Simulation summary

## B1 RbCl
AM05 results
longitudinal velocity of sound: 2.96 km s⁻¹
shear sound velocity: 1.68 km s⁻¹
Debye temp.: 164 K
measured: longitudinal speed of sound 3.056 km/s (rock salt, 295 K, Hill average from single-crystal stiffnesses, ultrasonic pulse), transverse speed of sound 1.65 km/s (298 K), Debye temperature 169 K (NaCl structure, 298 K, from elastic constants)

## 1T-CrTe2
r2SCAN meta-GGA results
longitudinal velocity of sound: 2.79 km s⁻¹
shear sound velocity: 1.44 km s⁻¹
Debye temp.: 153 K

## alpha-Hf
vdW-DF3-opt2 results
longitudinal velocity of sound: 3.71 km s⁻¹
shear sound velocity: 2.01 km s⁻¹
Debye temp.: 239 K
measured: longitudinal speed of sound 3.671 km/s (hcp, 293 K), transverse speed of sound 2000 m/s (hcp), Debye temperature 252 K (99.96% purity)

## AlB2-type MgB2 (P6/mmm)
DFT-LDA results
longitudinal velocity of sound: 10.9 km s⁻¹
shear sound velocity: 6.80 km s⁻¹
Debye temp.: 1041 K
measured: Debye temperature 965 K (polycrystal, calorimetric)

## Laves phase CsBi2 (Fd-3m)
r2SCAN+D3 results
longitudinal velocity of sound: 2.44 km s⁻¹
shear sound velocity: 1.22 km s⁻¹
Debye temp.: 121 K
measured: Debye temperature 123 K (single crystal, calorimetric, low-temperature specific heat)

## B6 Ce1 (Pm-3m)
optB86b-vdW results
longitudinal velocity of sound: 8.29 km s⁻¹
shear sound velocity: 4.99 km s⁻¹
Debye temp.: 739 K
measured: Debye temperature 381 K (298 K, from elastic constants, derived from measured elastic constants)

## L12 ZrRh3
revTPSS results
longitudinal velocity of sound: 6.10 km s⁻¹
shear sound velocity: 3.42 km s⁻¹
Debye temp.: 457 K
measured: Debye temperature 436 K (calorimetric)

## Gd1 Mn1 O3 (Pnma)
revPBE results
longitudinal velocity of sound: 5.37 km s⁻¹
shear sound velocity: 2.90 km s⁻¹
Debye temp.: 416 K
measured: Debye temperature 474 K (orthorhombic, 300 K)